Relaxed structures from a DFT study of interstitial Ni in CdS (F-43m)

They can include metastable forms and reference structures, such as a clean host or a free molecule. Learned potentials proposed many of the starting structures, and made any amorphous part.

A periodic cell (Cd64NiS64), relaxed in r2SCAN:
129
Lattice="-11.755 0 11.755 0 11.755 11.755 -11.755 11.755 0" pbc="T T T"
Cd -0.045 0.079 0.04
Cd -2.971 2.972 0.005
Cd -2.944 0.007 2.943
Cd -5.883 2.951 2.932
Cd -5.904 8.819 2.913
Cd -8.823 11.709 2.885
S -4.412 4.411 4.404
S -7.352 7.339 4.4
S -10.288 10.269 4.392
S -13.226 13.229 4.412
Cd -8.833 14.593 5.786
Cd -5.856 0.046 5.855
Cd -2.943 2.95 5.873
Cd -8.818 2.958 5.865
Cd -5.881 5.887 5.875
Cd -8.822 8.808 5.869
Cd -2.927 8.82 5.896
Cd -11.765 11.73 5.857
Cd -5.87 11.727 5.864
Cd -11.794 17.616 5.909
S -7.346 4.411 7.345
S -10.289 7.339 7.345
S -4.407 7.34 7.349
S -13.227 10.271 7.341
S -7.344 10.267 7.34
S -10.286 13.188 7.325
S -16.15 13.239 7.352
S -13.228 16.146 7.377
Cd -8.771 17.15 8.738
Cd -8.809 0.081 8.81
Cd -11.766 2.954 8.821
Cd -5.867 2.958 8.818
Cd -8.818 5.879 8.818
Cd -11.76 8.808 8.815
Cd -5.876 8.809 8.82
Cd -17.616 8.855 8.759
Cd -14.707 11.736 8.805
Cd -8.815 11.736 8.808
Cd -2.897 11.713 8.822
Cd -11.803 14.599 8.797
Cd -5.801 14.596 8.829
Cd -14.7 17.64 8.834
Cd -11.691 20.56 8.891
S -10.289 4.412 10.292
S -13.227 7.338 10.289
S -7.345 7.339 10.291
S -16.16 10.278 10.281
S -10.283 10.269 10.284
S -4.396 10.267 10.289
S -13.249 13.17 10.3
S -7.332 13.183 10.284
S -19.086 13.26 10.304
S -10.33 15.982 10.326
S -16.157 16.162 10.304
S -13.222 19.083 10.297
Cd -14.707 8.808 11.749
Cd -17.648 11.734 11.748
Cd -11.719 17.61 11.72
Cd -8.819 2.959 11.772
Cd -11.755 5.884 11.765
Cd -8.815 8.808 11.763
Cd -11.762 11.721 11.761
Cd -5.864 11.729 11.765
Cd -8.807 14.591 11.8
Cd -14.693 14.677 11.76
Cd -17.634 17.631 11.766
Cd -5.937 17.624 11.765
Cd -14.684 20.561 11.763
S -13.236 4.416 13.231
S -16.195 7.33 13.2
S -10.28 7.339 13.238
S -19.131 10.237 13.169
S -13.225 10.248 13.232
S -7.339 10.267 13.234
S -16.161 13.191 13.216
S -4.415 13.225 13.226
S -13.202 16.141 13.207
S -7.383 16.145 13.217
S -16.154 19.09 13.23
S -10.292 19.088 13.211
S -13.23 22.049 13.229
S -10.299 13.162 13.257
S -22.045 13.261 13.259
S -19.101 16.168 13.25
Cd -11.763 2.972 14.716
Cd -14.71 5.894 14.69
Cd -11.742 8.81 14.714
Cd -14.693 11.734 14.692
Cd -8.808 11.725 14.718
Cd -17.62 14.675 14.677
Cd -11.76 14.674 14.696
Cd -20.567 17.642 14.719
Cd -14.671 17.613 14.673
Cd -8.835 17.639 14.688
Cd -17.617 20.562 14.698
Cd -11.757 20.56 14.675
S -19.087 13.156 16.104
S -7.351 13.24 16.148
S -16.136 16.133 16.142
S -13.221 19.09 16.149
S -13.22 7.332 16.178
S -16.163 10.251 16.153
S -10.272 10.265 16.179
S -13.213 13.185 16.165
S -22.037 16.178 16.201
S -10.3 16.163 16.153
S -19.077 19.089 16.175
S -16.161 22.042 16.169
Cd -14.674 14.671 17.623
Cd -17.596 17.616 17.611
Cd -11.763 17.63 17.631
Cd -14.685 20.561 17.617
Cd -11.747 11.727 17.65
Cd -20.509 20.595 17.65
S -18.987 15.961 18.979
S -13.186 10.238 19.127
S -16.114 13.159 19.084
S -10.3 13.257 19.085
S -13.242 16.164 19.102
S -21.997 19.11 19.074
S -16.156 19.092 19.084
S -19.081 22.123 19.093
Cd -14.706 17.635 20.576
Ni -20.815 19.559 20.798
S -13.265 13.263 22.043
S -16.206 16.177 22.032
S -19.079 19.119 21.958
S -22.067 22.185 22.053
Cd -20.649 20.562 23.418

A periodic cell (Cd64NiS64, charge +1, atomic moments summing to 0.9 μB), relaxed in r2SCAN:
129
Lattice="-11.755 0 11.755 0 11.755 11.755 -11.755 11.755 0" pbc="T T T"
Cd -0.009 0.007 0.01
Cd -8.852 8.822 0.214
Cd -2.911 0.019 2.914
Cd -5.853 2.964 2.912
Cd -8.803 5.851 2.977
Cd -11.778 8.82 2.984
Cd -5.859 8.807 2.959
Cd -8.815 11.765 2.957
S -4.391 4.425 4.394
S -7.341 7.345 4.411
S -10.28 10.285 4.41
S -13.2 13.235 4.393
Cd -5.816 0.065 5.816
Cd -8.801 2.945 5.87
Cd -2.908 2.965 5.856
Cd -11.75 5.882 5.881
Cd -5.873 5.873 5.875
Cd -14.69 8.833 5.873
Cd -8.812 8.817 5.883
Cd -2.958 8.808 5.86
Cd -11.754 11.758 5.874
Cd -5.877 11.753 5.88
Cd -8.822 14.673 5.862
S -7.342 4.409 7.343
S -10.281 7.347 7.344
S -4.408 7.345 7.343
S -13.218 10.288 7.342
S -7.343 10.284 7.346
S -10.282 13.22 7.345
S -16.13 13.255 7.332
S -13.198 16.184 7.354
Cd -8.769 0.048 8.762
Cd -5.872 2.943 8.801
Cd -11.742 2.959 8.806
Cd -14.677 5.893 8.806
Cd -8.809 5.886 8.81
Cd -2.976 5.85 8.806
Cd -11.745 8.824 8.809
Cd -5.879 8.817 8.815
Cd -0.21 8.813 8.842
Cd -17.585 8.876 8.761
Cd -14.688 11.763 8.8
Cd -8.813 11.751 8.815
Cd -2.953 11.764 8.817
Cd -11.781 14.653 8.808
Cd -5.858 14.672 8.826
Cd -8.837 17.404 8.829
S -10.279 4.415 10.28
S -7.342 7.347 10.283
S -13.215 7.352 10.279
S -16.153 10.296 10.282
S -10.281 10.287 10.283
S -4.406 10.285 10.283
S -19.094 13.23 10.281
S -13.237 13.213 10.294
S -7.341 13.219 10.285
S -16.173 16.15 10.293
S -10.329 16.095 10.332
S -13.282 19.058 10.324
Cd -14.676 2.951 11.739
Cd -8.806 2.958 11.741
Cd -11.744 5.89 11.745
Cd -14.674 8.83 11.741
Cd -8.808 8.824 11.746
Cd -17.619 11.771 11.739
Cd -11.749 11.755 11.75
Cd -17.615 5.884 11.763
Cd -5.881 5.882 11.751
Cd -2.979 8.82 11.778
Cd -5.871 11.757 11.757
Cd -14.698 14.692 11.759
Cd -8.804 14.654 11.783
Cd -11.771 17.62 11.772
S -13.208 4.412 13.213
S -16.157 7.36 13.209
S -10.277 7.351 13.216
S -19.07 10.303 13.248
S -13.221 10.289 13.222
S -7.34 10.288 13.22
S -22.022 13.211 13.202
S -16.166 13.222 13.227
S -10.292 13.214 13.237
S -4.39 13.234 13.204
S -19.101 16.163 13.224
S -13.236 16.154 13.236
S -7.349 16.183 13.202
S -16.174 19.092 13.238
S -13.202 22.021 13.205
S -10.323 19.058 13.286
Cd -11.734 2.953 14.682
Cd -14.674 5.889 14.68
Cd -8.806 5.892 14.678
Cd -11.741 8.829 14.674
Cd -5.872 8.832 14.691
Cd -14.689 11.76 14.687
Cd -8.799 11.763 14.688
Cd -17.629 14.701 14.689
Cd -11.76 14.692 14.697
Cd -14.701 17.63 14.701
S -7.332 13.255 16.131
S -16.131 22.053 16.133
S -13.202 7.36 16.164
S -16.159 10.291 16.16
S -10.281 10.297 16.152
S -19.093 13.224 16.161
S -13.229 13.223 16.164
S -22.027 16.187 16.175
S -16.168 16.16 16.168
S -10.292 16.151 16.172
S -19.093 19.106 16.157
S -13.237 19.091 16.176
Cd -11.755 5.892 17.63
Cd -8.765 8.875 17.584
Cd -11.742 11.772 17.615
Cd -14.69 14.701 17.629
Cd -17.622 17.65 17.622
S -19.047 22.098 19.046
S -13.247 10.305 19.07
S -16.157 13.224 19.096
S -10.284 13.233 19.089
S -19.074 16.13 19.079
S -13.224 16.163 19.101
S -16.155 19.105 19.093
S -21.965 19.18 19.169
Ni -20.96 20.1 21.007
S -13.199 13.212 22.024
S -16.166 16.182 22.03
S -19.15 19.169 21.973
S -21.964 21.961 21.954

A periodic cell (Cd64NiS64, charge +2, atomic moments summing to 1.8 μB), relaxed in r2SCAN:
129
Lattice="-11.755 0 11.755 0 11.755 11.755 -11.755 11.755 0" pbc="T T T"
S -7.374 7.377 4.374
S -10.286 10.283 4.396
S -13.188 13.189 4.382
S -4.53 4.279 4.521
Ni -5.847 2.858 5.902
Cd -5.878 6.074 5.868
Cd -8.824 8.846 5.876
Cd -11.723 11.739 5.886
Cd -14.475 14.708 5.865
S -7.228 4.281 7.216
S -10.267 7.325 7.328
S -13.226 10.287 7.344
S -7.344 10.285 7.342
S -10.279 13.222 7.345
S -16.22 13.309 7.285
S -4.382 7.372 7.367
S -13.187 16.191 7.379
Cd -8.838 5.895 8.833
Cd -11.747 8.803 8.819
Cd -5.88 8.843 8.821
Cd -8.811 11.755 8.81
Cd -11.721 14.686 8.829
Cd -14.679 17.651 8.826
Cd -14.654 11.729 8.852
Cd -17.64 14.712 9.026
S -10.267 4.388 10.267
S -13.222 7.333 10.286
S -7.332 7.324 10.267
S -16.163 10.288 10.28
S -10.278 10.277 10.283
S -4.399 10.281 10.283
S -19.122 13.194 10.314
S -13.222 13.232 10.285
S -7.346 13.222 10.278
S -16.128 16.193 10.319
S -10.286 16.177 10.282
S -13.218 19.111 10.287
Cd -5.885 11.74 11.721
Cd -8.83 14.69 11.716
Cd -11.751 5.869 11.754
Cd -14.688 8.805 11.759
Cd -8.815 8.806 11.753
Cd -2.932 8.819 11.752
Cd -17.62 11.742 11.781
Cd -11.75 11.742 11.757
Cd -20.576 14.695 11.784
Cd -14.679 14.688 11.784
Cd -17.632 17.644 11.787
Cd -11.755 17.644 11.751
Cd -11.754 23.505 11.752
S -13.237 4.387 13.238
S -16.177 7.325 13.239
S -10.283 7.336 13.225
S -19.109 10.284 13.218
S -13.224 10.277 13.229
S -7.34 10.294 13.235
S -22.04 13.212 13.22
S -16.162 13.224 13.227
S -10.279 13.237 13.228
S -4.382 13.191 13.186
S -19.098 16.16 13.227
S -13.225 16.179 13.22
S -7.382 16.195 13.18
S -16.154 19.109 13.223
S -10.291 19.112 13.213
S -13.219 22.037 13.216
Cd -5.874 14.707 14.469
Cd -14.669 5.897 14.666
Cd -17.628 8.848 14.68
Cd -11.754 8.808 14.693
Cd -8.845 11.741 14.66
Cd -20.563 11.76 14.697
Cd -14.697 11.758 14.695
Cd -23.476 14.693 14.684
Cd -17.631 14.694 14.702
Cd -11.791 14.691 14.676
Cd -20.564 17.627 14.7
Cd -14.701 17.632 14.699
Cd -8.832 17.652 14.674
Cd -17.637 20.548 14.685
Cd -11.755 20.575 14.684
Cd -14.681 23.499 14.678
S -10.326 16.197 16.123
S -16.137 22.016 16.14
S -13.238 7.324 16.175
S -16.163 10.286 16.162
S -10.271 10.296 16.168
S -19.1 13.222 16.161
S -13.229 13.224 16.16
S -7.26 13.344 16.243
S -22.035 16.158 16.165
S -16.163 16.162 16.162
S -19.099 19.098 16.164
S -13.226 19.11 16.151
Cd -14.684 8.845 17.626
Cd -11.785 11.743 17.621
Cd -17.631 11.763 17.63
Cd -20.56 14.692 17.631
Cd -14.703 14.693 17.63
Cd -9.034 14.708 17.626
Cd -23.474 17.644 17.631
Cd -17.631 17.624 17.631
Cd -11.791 17.646 17.63
Cd -20.577 20.549 17.626
Cd -14.683 20.549 17.641
Cd -17.639 23.327 17.622
S -13.223 10.282 19.106
S -16.163 13.222 19.099
S -10.317 13.195 19.121
S -19.1 16.161 19.1
S -13.228 16.16 19.097
S -22.038 19.108 19.108
S -16.163 19.097 19.099
S -19.122 22.019 19.124
Cd -11.753 8.821 20.575
Cd -14.7 11.759 20.562
Cd -17.632 14.692 20.559
Cd -11.786 14.696 20.576
Cd -20.563 17.631 20.561
Cd -14.698 17.627 20.565
Cd -17.622 20.55 20.578
Cd -20.583 23.503 20.579
S -13.222 13.212 22.038
S -16.164 16.159 22.034
S -19.109 19.109 22.035
S -22.043 22.039 22.04
Cd -14.684 14.694 23.475
Cd -17.631 17.646 23.471
Cd -20.577 20.577 23.504

A periodic cell (Cd27NiS27), relaxed in r2SCAN:
55
Lattice="-8.8163 0 8.8163 0 8.8163 8.8163 -8.8163 8.8163 0" pbc="T T T"
Cd -5.858 2.961 2.923
Cd -8.764 11.662 2.946
S -4.38 4.464 4.339
S -7.311 7.355 4.362
S -10.284 10.247 4.419
Cd -2.919 3.016 5.793
Cd -5.861 5.884 5.849
Cd -8.745 8.836 5.838
Cd -5.878 11.697 5.83
Cd -5.874 0.03 5.864
Cd -8.802 2.989 5.87
Cd -11.803 5.905 5.926
S -7.396 4.504 7.344
S -4.395 7.349 7.322
S -10.293 7.381 7.306
S -13.31 10.465 7.258
S -10.268 13.243 7.313
S -7.338 10.271 7.355
Cd -5.946 3.062 8.81
Cd -2.928 5.89 8.791
Cd -5.869 8.8 8.813
Cd -11.775 9.291 8.805
Cd -2.932 11.69 8.79
Cd -8.764 11.831 8.781
Cd -8.906 5.922 8.877
Ni -11.574 6.859 8.924
S -13.223 7.297 10.22
S -16.11 10.249 10.237
S -10.245 4.258 10.286
S -7.351 7.357 10.291
S -4.41 10.256 10.287
S -13.226 13.261 10.28
S -7.311 13.252 10.272
S -10.271 16.166 10.261
S -10.215 10.461 10.354
Cd -11.664 5.883 11.653
Cd -14.648 8.842 11.733
Cd -8.814 8.853 11.737
Cd -8.807 14.704 11.73
Cd -11.751 17.618 11.747
Cd -5.89 5.902 11.757
Cd -11.756 11.872 11.806
S -10.256 7.339 13.187
S -13.172 10.266 13.189
S -7.341 10.319 13.216
S -16.147 13.183 13.199
S -13.236 16.168 13.224
S -10.275 13.296 13.259
Cd -8.791 5.876 14.643
Cd -11.719 8.8 14.668
S -10.249 10.264 16.123
S -13.227 13.122 16.126
S -16.146 16.149 16.117
Cd -14.669 14.668 17.549
Cd -8.791 8.804 17.594

A periodic cell (Cd27NiS27, charge +1, atomic moments summing to 0.9 μB), relaxed in r2SCAN with forces of up to 0.30 eV/Å left:
55
Lattice="-8.8163 0 8.8163 0 8.8163 8.8163 -8.8163 8.8163 0" pbc="T T T"
Cd -2.894 2.928 0.1
Cd -5.88 5.914 0.077
Cd -5.928 8.78 2.903
Cd -8.839 11.699 2.935
Cd -5.867 2.943 2.979
Cd -8.802 5.897 2.954
Cd -2.946 5.872 2.974
Cd -11.731 8.814 2.974
S -4.399 4.402 4.445
S -7.34 7.348 4.432
S -10.269 10.267 4.448
Cd -8.803 2.943 5.915
Cd -11.701 5.92 5.92
Cd -5.889 5.869 5.888
Cd -14.681 8.841 5.922
Cd -8.779 8.836 5.906
Cd -2.958 8.794 5.944
Cd -11.752 11.746 5.889
Cd -0.081 5.921 5.984
Cd -5.795 11.802 6.215
S -7.35 4.414 7.379
S -4.432 7.322 7.388
S -10.237 7.372 7.39
S -13.2 10.279 7.385
S -7.331 10.269 7.421
S -10.303 13.192 7.401
Cd -5.919 2.898 8.791
Cd -11.734 8.82 8.841
Cd -0.068 8.76 8.787
Cd -8.812 5.883 8.851
Cd -5.858 8.814 8.886
Cd -8.793 11.773 8.866
Cd -11.811 14.65 8.862
S -16.218 10.229 10.247
S -10.255 4.42 10.345
S -13.193 7.356 10.323
S -7.356 7.355 10.325
S -10.239 10.261 10.303
S -4.392 10.274 10.339
S -7.328 13.224 10.327
S -10.324 16.113 10.301
S -13.307 13.135 10.394
Cd -5.874 6.014 11.822
Cd -8.796 8.829 11.817
Cd -11.589 11.771 11.776
Ni -14.455 12.043 12.431
S -13.263 10.321 13.164
S -16.153 13.176 13.236
S -10.3 7.35 13.262
S -7.333 10.286 13.271
S -10.248 13.249 13.277
S -13.19 16.182 13.294
S -10.32 10.289 16.168
S -16.147 16.134 16.177
S -13.12 13.3 16.298

A periodic cell (Cd27NiS27, charge +1, atomic moments summing to 0.9 μB), relaxed in r2SCAN:
55
Lattice="-8.8163 0 8.8163 0 8.8163 8.8163 -8.8163 8.8163 0" pbc="T T T"
Cd -2.918 2.917 0.018
Cd -5.89 5.893 0.031
Cd -2.917 0.02 2.917
Cd -0.036 2.892 2.877
Cd -8.795 5.901 2.928
Cd -2.968 5.858 2.918
Cd -5.95 8.791 2.882
S -4.424 4.394 4.394
S -7.354 7.351 4.415
S -10.283 10.285 4.404
Cd -5.892 0.029 5.889
Cd -8.8 2.924 5.899
Cd -2.969 2.928 5.85
Cd -11.76 5.893 5.89
Cd -5.904 5.855 5.851
Cd -0.032 5.878 5.872
Cd -8.839 8.814 5.869
Cd -2.962 8.785 5.859
Cd -5.886 11.801 6.082
S -4.43 7.317 7.33
S -10.299 13.197 7.333
S -7.357 4.409 7.353
S -10.294 7.359 7.355
S -13.233 10.29 7.353
S -7.36 10.256 7.363
Cd -0.072 8.737 8.738
Cd -5.946 2.895 8.788
Cd -8.839 5.88 8.8
Cd -2.967 5.861 8.797
Cd -11.783 8.823 8.81
Cd -5.861 8.815 8.816
Cd -8.814 11.762 8.817
S -16.242 10.209 10.208
S -10.285 4.407 10.279
S -13.229 7.353 10.29
S -7.364 7.354 10.261
S -10.268 10.259 10.272
S -4.408 10.274 10.283
S -7.354 13.215 10.285
S -10.322 16.111 10.274
S -13.304 13.141 10.351
Cd -5.889 11.745 11.744
Cd -5.868 6.075 11.78
Cd -8.811 8.812 11.763
Cd -11.536 11.793 11.767
Ni -14.23 12.133 12.188
S -16.088 13.139 13.135
S -10.299 7.321 13.199
S -13.294 10.329 13.152
S -7.354 10.278 13.222
S -10.226 13.268 13.276
S -13.185 16.216 13.259
S -10.325 10.262 16.121
S -16.157 16.114 16.125
S -13.183 13.254 16.225

A periodic cell (Cd27NiS27, charge +3, net moment 3 μB), relaxed in HSE06 with forces of up to 0.14 eV/Å left:
55
Lattice="-8.8163 0 8.8163 0 8.8163 8.8163 -8.8163 8.8163 0" pbc="T T T"
Cd -0.019 0.015 0.005
Cd -2.941 2.973 0.061
Cd -5.853 5.885 0.055
Cd -2.959 0.067 2.988
Cd -5.853 2.99 2.975
Cd -0.234 2.968 2.971
Cd -8.785 5.873 2.982
Cd -2.94 5.901 2.974
Cd -5.884 8.586 2.967
S -4.386 4.449 4.441
S -7.367 7.339 4.479
S -10.296 10.291 4.482
Cd -5.851 0.072 5.887
Cd -8.774 2.969 5.892
Cd -2.949 2.993 5.889
Cd -11.733 5.915 5.922
Cd -5.865 5.881 5.889
Cd -8.823 8.83 5.927
Cd -2.846 8.803 5.99
Cd -0.109 6.095 6.061
Cd -5.867 11.767 6.162
S -7.362 4.463 7.364
S -10.282 7.37 7.38
S -4.426 7.396 7.363
S -13.178 10.302 7.366
S -7.367 10.273 7.414
S -10.254 13.239 7.384
Cd -5.876 2.967 8.624
Cd -2.735 6.13 8.678
Cd -8.821 5.932 8.833
Cd -11.731 8.84 8.836
Cd -5.859 8.88 8.892
Cd -8.768 11.794 8.889
S -10.293 4.468 10.295
S -13.181 7.352 10.295
S -7.36 7.39 10.296
S -10.246 10.282 10.295
S -4.393 10.323 10.33
S -7.323 13.257 10.327
S -10.243 16.219 10.367
S -16.016 10.433 10.472
S -13.378 13.065 10.495
Cd -5.871 6.138 11.792
Cd -8.76 8.887 11.794
Ni -14.687 11.78 11.818
Cd -11.51 11.768 11.795
S -13.375 10.428 13.113
S -16.007 13.078 13.124
S -10.277 7.4 13.234
S -7.316 10.326 13.257
S -10.256 13.261 13.29
S -13.189 16.203 13.288
S -10.259 10.341 16.209
S -13.183 13.265 16.219
S -16.106 16.223 16.227

A periodic cell (Cd27NiS27, charge +2, net moment 2 μB), relaxed in HSE06:
55
Lattice="-8.8163 0 8.8163 0 8.8163 8.8163 -8.8163 8.8163 0" pbc="T T T"
Cd -0.009 0.023 0.013
Cd -2.932 2.964 0.063
Cd -5.874 5.907 0.064
Cd -2.928 0.055 2.971
Cd -5.871 2.967 2.969
Cd -0.179 3.005 2.994
Cd -8.777 5.908 2.967
Cd -2.954 5.901 2.981
Cd -5.865 8.691 2.976
S -4.403 4.426 4.438
S -7.348 7.368 4.463
S -10.285 10.296 4.468
Cd -5.871 0.057 5.91
Cd -8.778 2.964 5.909
Cd -2.948 2.973 5.892
Cd -11.734 5.919 5.925
Cd -5.86 5.902 5.886
Cd -8.818 8.838 5.923
Cd -0.049 5.978 5.977
Cd -2.888 8.828 5.952
Cd -5.875 11.813 6.139
S -7.353 4.471 7.359
S -10.274 7.375 7.385
S -4.41 7.374 7.378
S -13.189 10.297 7.37
S -7.354 10.283 7.405
S -10.273 13.227 7.381
Cd -5.845 3.007 8.661
Cd -8.816 5.925 8.841
Cd -2.859 5.981 8.787
Cd -11.738 8.838 8.839
Cd -5.858 8.862 8.869
Cd -8.79 11.785 8.867
S -10.297 4.47 10.304
S -13.196 7.367 10.31
S -7.356 7.39 10.301
S -10.253 10.283 10.302
S -4.394 10.308 10.326
S -7.336 13.244 10.322
S -10.264 16.193 10.335
S -16.082 10.414 10.389
S -13.308 13.148 10.444
Cd -5.855 6.123 11.8
Cd -8.79 8.861 11.798
Ni -14.662 11.751 11.808
Cd -11.516 11.814 11.782
S -10.28 7.373 13.246
S -13.275 10.416 13.198
S -16.029 13.147 13.163
S -7.333 10.309 13.261
S -10.231 13.284 13.296
S -13.177 16.224 13.296
S -10.269 10.328 16.204
S -13.179 13.283 16.243
S -16.137 16.192 16.207

A periodic cell (Cd27NiS27, charge +1, net moment 1 μB), relaxed in HSE06 with forces of up to 0.12 eV/Å left:
55
Lattice="-8.8163 0 8.8163 0 8.8163 8.8163 -8.8163 8.8163 0" pbc="T T T"
Cd -5.908 5.898 0.202
Cd -2.864 0.069 2.868
Cd -2.938 5.864 2.939
Cd -5.884 8.814 2.94
Cd -5.856 2.926 2.953
Cd -8.826 5.89 2.965
S -4.4 4.403 4.405
S -7.343 7.348 4.408
S -10.242 10.316 4.397
Cd -5.833 0.041 5.822
Cd -11.724 5.947 5.826
Cd -2.952 2.924 5.859
Cd -8.794 2.971 5.857
Cd -5.865 5.891 5.867
Cd -0.194 5.887 5.896
Cd -8.832 8.802 5.867
Cd -2.933 8.814 5.887
Cd -5.892 11.531 5.885
S -7.336 4.421 7.334
S -4.403 7.35 7.345
S -13.225 10.282 7.341
S -10.29 7.353 7.35
S -7.384 10.234 7.388
S -10.329 13.191 7.373
Cd -8.824 0.045 8.829
Cd -11.715 2.956 8.813
Cd -5.864 2.971 8.789
Cd -8.792 5.907 8.79
Cd -2.96 5.892 8.825
Cd -11.75 8.841 8.807
Cd -5.861 8.806 8.834
Cd -8.83 11.761 8.829
S -4.39 10.316 10.249
S -10.261 4.429 10.271
S -13.196 7.362 10.308
S -7.349 7.356 10.287
S -16.136 10.296 10.275
S -10.301 10.289 10.294
S -13.23 13.231 10.288
S -7.372 13.19 10.333
S -10.247 16.155 10.253
Cd -8.805 2.96 11.727
Cd -5.832 5.947 11.719
Cd -8.815 8.841 11.74
Cd -11.757 11.786 11.748
S -10.304 7.362 13.197
S -13.198 10.255 13.204
S -7.347 10.284 13.217
S -10.293 13.229 13.227
S -13.159 16.231 13.157
S -16.091 13.282 13.277
Ni -15.073 14.236 15.117
S -10.266 10.295 16.14
S -13.262 13.275 16.101
S -16.098 16.098 16.092

A periodic cell (Cd27NiS27), relaxed in HSE06 with forces of up to 0.10 eV/Å left:
55
Lattice="-8.8163 0 8.8163 0 8.8163 8.8163 -8.8163 8.8163 0" pbc="T T T"
Cd -2.98 2.982 0.026
Cd -2.927 0.094 2.923
Cd -5.903 2.999 2.943
Cd -0.042 2.976 2.968
S -4.408 4.433 4.412
S -7.352 7.344 4.391
S -10.286 10.321 4.446
Cd -5.826 11.326 5.81
Cd -5.872 0.095 5.879
Cd -8.829 2.998 5.874
Cd -2.944 2.999 5.905
Cd -5.878 5.908 5.879
Cd -8.859 8.772 5.864
S -7.346 4.434 7.354
S -10.306 7.336 7.354
S -4.387 7.341 7.358
S -7.38 10.145 7.385
S -13.215 10.333 7.376
S -10.269 13.243 7.374
Cd -8.852 0.134 8.845
Cd -5.87 2.998 8.838
Cd -8.818 5.905 8.826
Cd -11.757 8.837 8.818
Cd -8.779 11.755 8.783
Cd -11.728 14.719 8.839
Cd -5.864 8.768 8.862
S -13.236 7.317 10.233
S -10.298 4.427 10.292
S -7.345 7.331 10.319
S -10.258 10.285 10.27
S -4.443 10.324 10.283
S -16.161 10.354 10.326
S -13.196 13.249 10.306
S -7.367 13.246 10.27
S -10.284 16.228 10.287
Cd -14.715 8.767 11.674
Cd -11.728 11.765 11.736
Cd -8.832 14.723 11.727
Cd -11.763 5.924 11.759
Cd -8.812 8.833 11.765
Cd -14.635 14.744 11.786
S -13.118 10.12 13.118
S -10.237 7.314 13.235
S -7.366 10.334 13.221
S -16.148 13.288 13.204
S -10.293 13.252 13.201
S -13.205 16.279 13.214
Cd -11.766 14.753 14.639
Cd -11.68 8.765 14.715
Cd -17.573 14.722 14.768
Ni -14.893 13.709 14.886
S -13.203 13.3 16.136
S -10.329 10.357 16.157
S -16.193 16.323 16.187
Cd -14.769 14.726 17.565

A periodic cell (Cd27NiS27, charge +4), relaxed in HSE06 with forces of up to 0.12 eV/Å left:
55
Lattice="-8.8163 0 8.8163 0 8.8163 8.8163 -8.8163 8.8163 0" pbc="T T T"
Cd -0.143 0.172 0.124
Cd -2.833 2.885 0.055
Cd -5.86 5.844 0.328
Cd -2.654 0.203 2.643
Cd -0.165 2.739 2.663
Cd -2.958 5.871 2.948
Cd -5.851 2.932 2.964
Cd -8.762 5.85 2.986
Cd -5.851 8.787 2.98
S -4.394 4.392 4.387
S -7.317 7.325 4.4
S -10.236 10.275 4.404
Cd -2.971 2.935 5.836
Cd -8.775 2.977 5.85
Cd -5.909 0.238 5.864
Cd -11.493 5.855 5.912
Cd -5.848 5.869 5.859
Cd -0.371 5.891 5.866
Cd -8.752 8.78 5.856
Cd -2.977 8.814 5.865
Cd -5.837 11.517 5.927
S -7.327 4.407 7.316
S -4.396 7.337 7.326
S -13.192 10.267 7.338
S -10.26 7.395 7.354
S -7.377 10.267 7.365
S -10.328 13.146 7.362
Cd -5.84 2.979 8.734
Cd -8.77 5.895 8.738
Cd -2.981 5.853 8.76
Cd -11.734 8.837 8.819
Cd -5.857 8.803 8.755
Cd -8.835 11.73 8.828
S -7.396 7.415 10.212
S -16.072 10.258 10.243
S -10.222 16.07 10.228
S -10.25 4.46 10.263
S -13.177 7.38 10.301
S -10.302 10.288 10.279
S -4.406 10.269 10.259
S -7.376 13.145 10.323
S -13.207 13.195 10.262
Cd -5.91 5.912 11.42
Cd -8.84 8.841 11.72
Cd -11.74 11.751 11.731
S -10.339 7.404 13.162
S -13.202 10.292 13.194
S -7.382 10.291 13.175
S -10.277 13.195 13.192
S -15.91 13.57 13.521
S -13.594 15.77 13.556
Ni -14.564 14.428 14.914
S -15.904 15.79 15.88
S -10.266 10.281 16.106
S -13.201 13.239 16.216

A periodic cell (Cd27NiS27, charge +4), relaxed in HSE06 with forces of up to 0.15 eV/Å left:
55
Lattice="-8.8163 0 8.8163 0 8.8163 8.8163 -8.8163 8.8163 0" pbc="T T T"
Cd -2.891 2.898 0.043
Cd -8.825 8.823 0.033
Cd -5.884 5.89 0.202
Cd -2.865 0.039 2.879
Cd -5.87 2.935 2.935
Cd -0.018 2.89 2.904
Cd -8.799 5.86 2.947
Cd -2.936 5.861 2.946
Cd -5.86 8.809 2.951
S -4.405 4.388 4.402
S -7.333 7.326 4.396
S -10.267 10.265 4.421
Cd -11.552 5.877 5.847
Cd -5.883 0.189 5.86
Cd -2.935 2.944 5.863
Cd -5.873 5.874 5.863
Cd -0.164 5.886 5.867
Cd -8.784 8.798 5.871
Cd -5.849 11.562 5.865
S -7.337 4.383 7.324
S -4.396 7.325 7.328
S -10.289 13.186 7.346
S -10.248 7.346 7.357
S -7.343 10.248 7.356
S -13.192 10.289 7.351
Cd -5.879 2.933 8.792
Cd -8.802 5.851 8.791
Cd -2.931 5.873 8.786
Cd -11.744 8.813 8.801
Cd -5.856 8.797 8.794
Cd -8.812 11.745 8.799
S -7.36 7.346 10.238
S -13.194 13.181 10.235
S -10.265 4.406 10.292
S -13.181 7.356 10.311
S -16.135 10.265 10.284
S -10.278 10.267 10.252
S -4.409 10.26 10.285
S -7.362 13.177 10.301
S -10.271 16.12 10.279
Cd -5.86 5.867 11.548
Cd -8.829 8.818 11.705
Cd -11.74 11.743 11.713
S -10.295 7.359 13.186
S -13.171 10.25 13.197
S -7.378 10.289 13.177
S -10.261 13.168 13.191
S -16.046 13.313 13.32
S -13.343 16.036 13.332
Cd -11.738 8.806 14.694
Cd -8.816 11.742 14.687
Ni -14.659 14.652 14.725
S -13.278 13.293 16.104
S -16.062 16.064 16.06
S -10.269 10.262 16.166
